Cu5Ga (space group Cmmm, #65), +1% (001) biaxial strain by HSE06 -> calculated band gap 0.00 eV
FeBi2 (space group Pnnm, #58) by optB88-vdW -> calculated band gap 0.00 eV
SrO2 (space group Cmcm) by LDA -> calculated band gap 2.36 eV
ScNiAs (space group F-43m, #216) by HSE06 -> calculated band gap 0.73 eV
InSiTe3 (space group P-31m, #162) by HSE06+D3 -> calculated band gap 1.04 eV
trigonal Cs3Bi2Cl9 by DD-r2SCANH -> calculated band gap 5.27 eV; vs lab value: Cs3Bi2Cl9 (Pnma): optical gap 3.02 eV (UV-vis absorption)
SrSnO3 (space group R-3, #148) by vdW-DF-cx -> calculated band gap 2.93 eV; vs lab value: SrSnO3 (perovskite, Pnma): optical gap 4.06 eV
ordered CdI1.5Cl1.5 (space group C2, #5), +1% (001) biaxial strain by PBEsol -> calculated band gap 2.20 eV
Fe (space group Fm-3m), at 2.5 GPa by WC (remark: doubtful) -> calculated band gap 0.00 eV; vs lab value: Fe (Im-3m) at ambient pressure: band gap 0 eV (a metal, no gap)
ScZnGaSi (space group Pmmm, #47) by LDA -> calculated band gap 0.00 eV
CaPbF4 (space group P4/mmm) by PBEsol -> calculated band gap 4.33 eV
LiScTe2 (space group P3m1, #156) by HSE06 -> calculated band gap 1.54 eV
Mo7Au (space group P4/mmm, #123) by HSE12s -> calculated band gap 0.00 eV
LaOF (space group P4/nmm) by HSE06 -> calculated band gap 3.80 eV
ordered Ta0.5Nb0.5WMo4 (space group P-1, #2), -1.2% (100) biaxial strain by HSE06 -> calculated band gap 0.00 eV
TlK2InCl4 (space group P2/m, #10) by LDA -> calculated band gap 2.69 eV
HgGaAlS3Se (space group P1, #1) by LDA -> calculated band gap 1.55 eV
anatase HfO2 by r2SCAN0 -> calculated band gap 7.30 eV; vs lab value: HfO2 (P21/c): band gap 5.9 eV
Sc2Se3 (space group C2/c, #15) by GW (G₀W₀@PBEsol) -> calculated band gap 1.75 eV; vs lab value: Sc2Se3 (Fddd): band gap 2.13 eV
Hf4Ga2CN (space group P-3m1, #164) by LAK -> calculated band gap 0.00 eV
zinc-blende BeTe, -0.75% uniaxial deformation along [110] by TASK -> calculated band gap 3.05 eV; vs lab value: unstrained BeTe (zincblende, F-43m): band gap 2.7 eV
VPt5 (space group Cmmm, #65) by HSEsol -> calculated band gap 0.00 eV
SrPtCuZn (space group R3m, #160), +2.4% uniaxial deformation along [1-100] by HSEsol -> calculated band gap 0.00 eV
Ta3TiV2C6 (space group P3m1, #156) by optPBE-vdW -> calculated band gap 0.00 eV